First-principles data

r²SCAN+rVV10 gives RbScTiO$_4$ (P2$_1$/m, monoclinic) a mean atomic volume of 15.3 Å^3/atom.
r²SCAN+U gives NiHfF$_6$ (R$\bar{3}$, rhombohedral) a mean atomic volume of 14.1 Å^3/atom.
In experiments on USbAs (P4/nmm), the volume is 24.32 Å³/atom (diffraction). r²SCAN+rVV10 predicts that USbAs (I4/mmm, tetragonal) has a mean atomic volume of 24.7 Å^3/atom.
hybrid DFT (HSE06) predicts that Sr$_2$NbMoO$_6$ (P$\bar{1}$, triclinic) has a mean atomic volume of 12.9 Å^3/atom.
DFT (r2SCAN) gives Gd$_2$O$_2$(CO$_3$) (gadolinium oxycarbonate) (Cmcm, orthorhombic) a mean atomic volume of 12.7 Å^3/atom.
Experiment gives Li2CuSn (F-43m) a volume of 15.49 Å³/atom (diffraction). DFT-PBE predicts that Li$_2$CuSn (F$\bar{4}$3m, cubic) has a mean atomic volume of 15.7 Å^3/atom.
DFT (r2SCAN) predicts that Li$_7$Si$_2$O$_6$(AsO$_4$) (Cm, monoclinic) has a mean atomic volume of 9.9 Å^3/atom.
In experiments on CaC2 (P-1), the volume is 16.32 Å³/atom (diffraction). DFT (r2SCAN) predicts that CaC$_2$ (calcium carbide) (R$\bar{3}$m, rhombohedral) has a mean atomic volume of 16.9 Å^3/atom.
DFT (r2SCAN) predicts that Ba$_2$BeH$_6$ (C2, monoclinic) has a mean atomic volume of 16.4 Å^3/atom.
r²SCAN+rVV10 predicts that Be$_{11}$B$_2$C$_5$ (P3m1, trigonal) has a mean atomic volume of 6.7 Å^3/atom.
r²SCAN+U predicts that NiFe$_2$TiO$_6$ (Pc, monoclinic) has a mean atomic volume of 10.2 Å^3/atom.
r²SCAN+rVV10 gives Ta11W3Pt2Se2 (P4mm) a mean atomic volume of 17.5 Å^3/atom.
In the lab, LiCl (Fm-3m) shows a volume of 17.00 Å³/atom (diffraction). DFT (r2SCAN) predicts that wurtzite lithium chloride has a mean atomic volume of 20.4 Å^3/atom.
r²SCAN+U predicts that CaTiF$_4$ (I4$_1$/amd, tetragonal) has a mean atomic volume of 12.4 Å^3/atom.
DFT (r2SCAN) predicts that CoCr$_2$Se$_4$ (C2/m, monoclinic) has a mean atomic volume of 19.0 Å^3/atom.
Experimentally, KZnP (P63/mmc) has a volume of 24.48 Å³/atom (diffraction). DFT (r2SCAN) predicts that KZnP (P-6m2) has a mean atomic volume of 24.3 Å^3/atom.
As measured, Fe2O(PO4) (I41/amd) has a volume of 11.08 Å³/atom (293 K, diffraction). r²SCANh predicts that β-Fe$_2$O(PO$_4$) (I4$_1$/amd, tetragonal) has a mean atomic volume of 11.1 Å^3/atom.
DFT-PBE gives HoAl$_3$C$_3$ (P6$_3$/mmc, hexagonal) a mean atomic volume of 12.6 Å^3/atom.
Experiment gives LaF3 (P-3c1) a volume of 13.69 Å³/atom (diffraction). DFT-PBE gives LaF3 (Pnma) a mean atomic volume of 14.7 Å^3/atom.
DFT (r2SCAN) gives cubic double perovskite lead lutetium tantalate a mean atomic volume of 14.2 Å^3/atom.
DFT (r2SCAN) gives ordered Zr$_{0.5}$Ti$_{0.5}$Co (Fm$\bar{3}$m, cubic) (nonmagnetic calculation) a mean atomic volume of 14.3 Å^3/atom.
r²SCAN+rVV10 gives NH4TiOF3 (Pma2) a mean atomic volume of 8.8 Å^3/atom.
r²SCAN+rVV10 predicts that Cs2InAsCl6 (Fm-3m) has a mean atomic volume of 30.9 Å^3/atom.
As measured, CsNdZnTe3 (Cmcm) has a volume of 36.83 Å³/atom (153 K, diffraction). DFT-PBE predicts that CsNdZnTe$_3$ (Cmcm, orthorhombic) has a mean atomic volume of 39.4 Å^3/atom.